compound	symmetry	system	expt.	theory	remark	result
hexagonal Ta6BSi2	P-62m	-	-	PET-OMAD-S (machine-learned potential)	-	shear modulus (Hill average) 107.6 GPa; Young's modulus (Hill average) 274.7 GPa; elastic constant C11 344.0 GPa; elastic constant C12 138.5 GPa; elastic constant C13 140.1 GPa; elastic constant C33 318.0 GPa
orthorhombic Y2AlN3	Immm	-	-	PBE	-	energy of formation -1.31 eV/atom
trigonal ordered TaSn0.5Si0.5C2	P3m1	superlattice period 1 + 1	-	PBEsol	-	volume 13.6 Å³/atom
In4Sb3As	Cm	-	-	LDA	-	energy of formation -0.11 eV/atom
hexagonal TiClF	P63/mmc	-	-	PBEsol	-	density of states within about 0.4 eV of the Fermi level 0.710 states/eV per atom; spin polarisation near the Fermi level 48.33 %; largest spin moment on one atom 0.730 μB
Ga4P2AsSb	Cm	-	-	GFN1-xTB (tight binding)	-	volume 24.3 Å³/atom
SnBiSbS4	-	2D form, bilayer, parallel stacking, S over S	-	PBE	-	calculated band gap 0.64 eV
orthorhombic ordered Si0.5Ge0.5	Pmma	superlattice period 2 + 2	-	PBEsol	-	mean distance from Ge to its 4 nearest neighbours 2.418 Å
SnMoNi6	P21/m	2 + 2 superlattice	-	PBEsol	-	density of states within about 0.4 eV of the Fermi level 0.797 states/eV per atom
trigonal ordered Al0.5Ga0.5N	P3m1	superlattice period 2 + 2	-	PBE	-	calculated band gap 2.59 eV
tetragonal Nb2CN	P4/nmm	-	-	PBEsol	-	volume 10.8 Å³/atom
HfSTe	-	2D form, parallel bilayer, Te-on-S stacking	-	PBE+D3(BJ)	-	lattice constant a 3.747 Å; mean distance to the nearest neighbour 2.649 Å; height between the outermost atoms 10.10 Å; spacing of the two layers' centres 6.875 Å
CuGaSeS	I212121	1 + 1 superlattice	-	PBE	-	energy of formation -0.53 eV/atom
orthorhombic KTlPb2I6	Amm2	superlattice period 1 + 1	-	MACE-MPA-0 (machine-learned potential)	-	energy of formation -0.98 eV/atom
tetragonal AlBSb2	P-4m2	-	-	PBE	-	density 4.871 g/cm³; mean distance to the nearest neighbour 2.440 Å; lattice constant a 4.023 Å; lattice constant c 5.924 Å; mean distance from Al to its 4 nearest neighbours 2.632 Å
hexagonal EuTl2	P63/mmc	-	-	LAK	-	net moment 2.35 μB/atom
rutile SnO2	P42/mnm	-	shear modulus 101.8 GPa (single crystal, average of measured elastic constants), Young's modulus 230 GPa (typical, dense ceramic), C11 262 GPa (single crystal, ultrasonic pulse superposition), C12 177 GPa (single crystal, ultrasonic pulse superposition), C13 155.5 GPa (cassiterite (rutile structure), 298 K), C33 449.6 GPa (single crystal)	LDA	-	shear modulus (Hill average) 94.55 GPa; Young's modulus (Hill average) 244.2 GPa; elastic constant C11 236.0 GPa; elastic constant C12 171.0 GPa; elastic constant C13 138.2 GPa; elastic constant C33 422.1 GPa
hexagonal CoFe	P-6m2	-	CoFe (CuZn type, Pm-3m): saturation moment per atom 2.35 μB (0 K, ordered state)	PBEsol	doubtful	net moment 0.13 μB/atom
trigonal Y2Ag2MgSn	P3m1	superlattice period 1 + 1	-	PET-MAD-S 1.6 (machine-learned potential)	-	volume 23.8 Å³/atom
VAsBr	-	2D form, two stacked monolayers, same orientation, arsenic over hollow sites	-	PBE+D3(BJ)	-	lattice constant a 3.311 Å; mean distance to the nearest neighbour 2.506 Å; height between the outermost atoms 9.526 Å; spacing of the two layers' centres 6.238 Å
Ga2PSb	R3m	-	-	PW91	-	density of states within about 0.4 eV of the Fermi level 0.067 states/eV per atom
cubic silver selenide (Ag2Se)	Fm-3m	-	Ag2Se (orthorhombic, P212121): density 8.2 g/cm³	r2SCAN	-	density 7.494 g/cm³; mean distance to the nearest neighbour 2.768 Å; lattice constant a 6.392 Å; mean distance from Ag to its 4 nearest neighbours 2.768 Å
tetragonal PdFe2	I4/mmm	-	-	PBE	-	volume 13.3 Å³/atom
Sb2SeTe2	-	2D form, bilayer, parallel stacking, Se above subsurface Te	-	LDA	doubtful	electron affinity 4.16 eV